ZnIn3PTe2Se2 (space group P1) was studied in hybrid DFT (HSE06), where its theoretical Eg equals 1.57 eV.
Within hybrid DFT (HSE06), Cu3AsSe4 (space group P-43m) (under 1.5 GPa) is found to have a theoretical Eg of 0.00 eV. As measured, Cu3AsSe4 (I-42m) at ambient pressure has a band gap of 0.88 eV (298 K).
Within HLE17, Cs2SrI3Cl (space group Immm) (on the lattice of Cs2CaI3Cl) is found to have a theoretical Eg of 5.25 eV.
fct CoPt (under uniaxial strain of +1% in the [001] direction) was studied in LDA+SOC, where its theoretical Eg equals 0.00 eV. In the lab, unstrained CoPt (phase not stated) shows a band gap of 0 eV (metallic, no gap).
RbBa2SbO (space group P4/mmm) was studied in ωB97X, where its theoretical Eg equals 4.58 eV.
SnN2 (space group Pa-3) was studied in hybrid DFT (HSE06), where its theoretical Eg equals 2.37 eV.
IrCuMg4 (space group P4/mmm) was studied in hybrid DFT (HSE06), where its theoretical Eg equals 0.00 eV.
Within hybrid DFT (HSE06), Ra2AuInO4 (space group P4/mmm) (+1.5% biaxial (110) strain at constant perpendicular cell length) is found to have a theoretical Eg of 2.52 eV.
Within hybrid DFT (HSE06), CuAl3 (space group Pm-3n) is found to have a theoretical Eg of 0.00 eV.
Within HSE12s, rock-salt SrO (space group Fm-3m) (+2.4% biaxial strain in the (110) plane, other dimensions held) is found to have a theoretical Eg of 4.96 eV. Experimentally, unstrained SrO (Fm-3m) has a band gap of 5.7 eV.
Within r2SCAN+D3(BJ), BiNbO4 (space group Cmc2_1) (under uniaxial strain of +1.5% in the [010] direction) is found to have a theoretical Eg of 2.74 eV. Experiment gives unstrained BiNbO4 (phase not stated) a band gap of 3.5 eV.
Within hybrid DFT (HSE06), Ga2AlB2N5 (space group R3m) is found to have a theoretical Eg of 4.06 eV.
Within HISS, SrCa4O5 (space group C2/m) (+1.6% biaxial strain in the (001) plane, other dimensions held) is found to have a theoretical Eg of 5.95 eV.
TiTaAu (space group P4/nmm) was studied in hybrid DFT (HSE06), where its theoretical Eg equals 0.00 eV.
MgTl2S4 (space group R-3m) was studied in SOGGA11-X, where its theoretical Eg equals 3.15 eV.
Rb2KTcO4 (space group I-4) (under 5 GPa) was studied in hybrid DFT (HSE06), where its theoretical Eg equals 2.38 eV.
Within hybrid DFT (HSE06), Cu2ZnGeTe4 (space group I-4) (+2% uniaxial strain along [100], other dimensions held) is found to have a theoretical Eg of 0.51 eV.
YZnGa (space group P6_3mc) (under 4 GPa) was studied in WC, where its theoretical Eg equals 0.00 eV.
HfZrZnAg (space group P4mm) was studied in DFT-PBEsol, where its theoretical Eg equals 0.00 eV.
Within PBEsol0, CsZnCdBO3Cl2 (space group R3) is found to have a theoretical Eg of 5.54 eV.
Within HISS, RuTi2 (space group I4/mmm) is found to have a theoretical Eg of 0.00 eV.
Within B3PW91, MgS (space group C2/m) is found to have a theoretical Eg of 4.21 eV.
Within DFT (LDA), Ta3Ni (space group P4/mmm) is found to have a theoretical Eg of 0.00 eV.
BaAg2Si2 (space group I4/mmm) (lattice parameters set to BaAg2Ge2 values) was studied in hybrid DFT (HSE06), where its theoretical Eg equals 0.00 eV.
TlGa2AlAs4 (space group I-42m) was studied in revM06, where its theoretical Eg equals 2.40 eV.
Within rSCAN, MgBeGe2As4 (space group I-4) is found to have a theoretical Eg of 0.86 eV.
Within v2-sregTM, LaHg3Al (space group I4mm) ((001) biaxial strain, ε = +0.5%) is found to have a theoretical Eg of 0.00 eV.
GaPSiS (space group P3m1) was studied in HSE06+D3(BJ), where its theoretical Eg equals 1.68 eV.
Within optB88-vdW, Ca2IrPdZn (space group Cm) is found to have a theoretical Eg of 0.00 eV.
Within hybrid DFT (HSE06), CsSeO4 (space group P-1) is found to have a theoretical Eg of 5.85 eV.
Within hybrid DFT (HSE06), FeCuC5N6O (space group I4mm) ((001) biaxial strain, ε = -2.4%) is found to have a theoretical Eg of 3.83 eV.
Within TASK, chalcostibite CuSbS2 (uniaxial ε_[001] = +1%, ε⊥ = 0) is found to have a theoretical Eg of 1.29 eV. When unstrained CuSbS2 (Pnma) is measured, the band gap is 1.5 eV.